Q: What does r2SCAN+D3(BJ)-ATM give for SrCaO2 (I41/amd) (-3% uniaxial strain along [110])?
A: The V/N is 15.1 Å³ per atom.

Task: estimate the r2SCAN meta-GGA result for Sr6ZrO8 (#225) (+1.5% uniaxial strain along [111]).
Answer: V/N 17.5 Å³ per atom

Q: What does r2SCAN meta-GGA give for CaYZn (#107)?
A: The V/N is 28.3 Å³ per atom.

Task: estimate the PET-OMat-S (machine-learned potential) result for In7P5Sb2 (R3m).
Answer: V/N 29.1 Å³ per atom

As measured, RbAlF4 (P4/mmm) has a volume of 14.07 Å³/atom (diffraction).
Task: estimate the DFT-LDA result for RbAlF4 (#123).
Answer: V/N 13.3 Å³ per atom

Task: estimate the r2SCAN meta-GGA result for InAl3N4 (R3m) (+3.6% biaxial strain in the (0001) plane).
Answer: V/N 12.3 Å³ per atom

Q: What does HSE06+D3 give for O (#136) (at 4.5 GPa) (remark: doubtful: two programs disagree under rVV10)?
A: The V/N is 13.3 Å³ per atom.

Task: estimate the HSE06 hybrid DFT result for Ga4AsSb3 (R3m).
Answer: V/N 27.4 Å³ per atom

Q: What does optB88-vdW give for PdZnAgCu (#99) (remark: doubtful: it relaxed to a cell whose proportions differ from the given one's by over 8%)?
A: The V/N is 14.8 Å³ per atom.

Task: estimate the MACE-MPA-0 (machine-learned potential) result for K2GeCl6 (I4/m).
Answer: V/N 28.7 Å³ per atom

Task: estimate the DFT (PBEsol) result for AgGa2Zn5 (#139).
Answer: V/N 15.2 Å³ per atom

Task: estimate the DFT (PBEsol) result for β-Nb2N (P-31m).
Answer: V/N 13.2 Å³ per atom

As measured, VPt (P4/mmm) has a volume of 14.08 Å³/atom (diffraction).
Task: estimate the HSE06 hybrid DFT result for B19 VPt (#51).
Answer: V/N 13.8 Å³ per atom

Task: estimate the DFT (PBEsol) result for Mo2Pb3Sb (Fmm2).
Answer: V/N 21.7 Å³ per atom

Task: estimate the BEEF-vdW result for LaSeO3Cl (#11).
Answer: V/N 24.3 Å³ per atom

Task: estimate the DFT (PBEsol) result for YGe2 (#11).
Answer: V/N 20.7 Å³ per atom

Experimentally, Ag3O (P-31m) has a volume of 15.16 Å³/atom (diffraction).
Q: What does r2SCAN-L give for Ag3O (#162)?
A: The V/N is 15.6 Å³ per atom.

Q: What does DFT (PBEsol) give for beta1-Ni3Si (+2% uniaxial strain along [110])?
A: The V/N is 10.5 Å³ per atom.

Task: estimate the rVV10 result for YHfCu4Al2 (P-6m2).
Answer: V/N 16.6 Å³ per atom

In the lab, MgSiO3 (Pnma) shows a volume of 8.13 Å³/atom (diffraction).
Q: What does HSE06 hybrid DFT give for bridgmanite (MgSiO3)?
A: The V/N is 8.1 Å³ per atom.

Task: estimate the DFT (PBEsol) result for Sc3GeS2 (#164).
Answer: V/N 18.1 Å³ per atom

Task: estimate the DFT (PBEsol) result for CaLaRhPt (#38).
Answer: V/N 22.5 Å³ per atom

Q: What does PET-OMAD-S (machine-learned potential) give for CdHgS2 (I-42d)?
A: The V/N is 25.0 Å³ per atom.

Q: What does TPSS give for PtAlPb (F-43m)?
A: The V/N is 21.4 Å³ per atom.

In the lab, V2MoO8 (Cmm2) shows a volume of 13.18 Å³/atom (diffraction).
Q: What does AM05 give for V2MoO8 (#35)?
A: The V/N is 13.1 Å³ per atom.

As measured, AlSb (F-43m) has a volume of 28.86 Å³/atom (diffraction).
Q: What does DFT (PBEsol) give for AlSb (#205)?
A: The V/N is 26.4 Å³ per atom.

In experiments on ScS (Fm-3m), the volume is 17.23 Å³/atom (diffraction).
Task: estimate the r2SCAN meta-GGA result for rock-salt ScS (Fm-3m).
Answer: V/N 17.7 Å³ per atom

In the lab, Ca3GeO (Pm-3m) shows a volume of 21.14 Å³/atom (diffraction).
Task: estimate the MACE-MPA-0 (machine-learned potential) result for cubic antiperovskite Ca3GeO (#221).
Answer: V/N 21.9 Å³ per atom

Task: estimate the DFT (PBEsol) result for KTlPb2Cl6 (#146) (+1% biaxial strain in the (10-10) plane).
Answer: V/N 32.9 Å³ per atom

Task: estimate the DFT-LDA result for SrCaCd2 (#225).
Answer: V/N 27.7 Å³ per atom

Task: estimate the DFT (PBEsol) result for Sc2YAl3N6 (P3m1).
Answer: V/N 10.2 Å³ per atom

Q: What does r2SCAN meta-GGA give for Ti2AgAl3 (#65) (+0.75% biaxial strain in the (010) plane)?
A: The V/N is 16.2 Å³ per atom.